DFT results

Compound, Symmetry, Case, Functional, Energy of formation [eV per atom], measured
manganese scandium oxide (MnScO3), "Pnma, No. 62", -, r2SCAN+U, -2.9, -
PtGeSe, "Pca21, No. 29", -, GGA-PBE, -0.6, -
silver bismuth selenide (AgBiSe2), "P-3m1, No. 164", -, r2SCAN+rVV10, -0.3, -
Al3ScC2O2, "P3m1, No. 156", -, r²SCAN, -1.6, -
sodium lutetium molybdenum oxide (NaLuMo2O8), "I-4, No. 82", -, r²SCAN, -2.6, -
intermetallic ZrAuZn, "P63/mmc, No. 194", -, r²SCAN, -0.5, -
ruthenium niobium oxide (RuNbO4), "Pc, No. 7", -, r²SCAN, -1.9, -
Co6LiGe4P2, "P6/mmm, No. 191", -, GGA-PBE, -0.4, -
bismuth tungsten oxide (Bi2WO6), "P2/c, No. 13", -, HSE, -1.6, Bi2WO6 (Pca21): formation enthalpy -1441 kJ/mol (oxide-melt solution calorimetry)
nickel molybdenum oxide (NiMo2O6), "P42/mnm, No. 136", -, r2SCAN+U, -1.8, -
SrOHBr, "P213, No. 198", -, r2SCAN+rVV10, -2.2, -
yttrium niobium carbide (YNbC2), "P63/mmc, No. 194", -, r²SCAN, -0.5, -
BaZnSb2, P4/nmm, -, r²SCAN, -0.7, -
cesium potassium selenide (CsKSe), "R-3m, No. 166", -, GGA-PBE, -1.1, -
Sc3PdGa5, P-62m, no spin, r²SCAN, -0.8, -
LuHfF7, P21, -, r²SCAN, -4.2, -
K2GeBr6, "P-3m1, No. 164", -, rev-vdW-DF2, -1.0, -
HSF, "P21, No. 4", -, r²SCAN, -0.6, -
zirconium chromium germanide (Zr3Cr4Ge4), "I4/mmm, No. 139", -, r²SCAN, -0.5, -
Mo3Al4O3N6, "P321, No. 150", -, r²SCAN, -1.7, -
magnesium iron vanadium oxide (MgFe3V2O8), "C2/m, No. 12", -, r²SCAN, -2.2, -
double perovskite FeCoLa2O6, "R-3, No. 148", -, GGA-PBE, -2.3, -
potassium copper manganese selenide (KCuMn3Se4), "Cmme, No. 67", -, GGA-PBE, -0.6, -
NaBaSb, P-62m, -, vdW-DF3-opt2, -0.9, -